Computed values

Calculations on hexagonal close-packed aluminum with HSE06 yield a V/N of 16.4 Å³/atom. In the lab, Al (Fm-3m) shows a volume of 16.41 Å³/atom (diffraction).
With vdW-DF-C09, we obtain for hexagonal GaAlTe2 [P-6m2, No. 187] a V/N of 30.3 Å³/atom.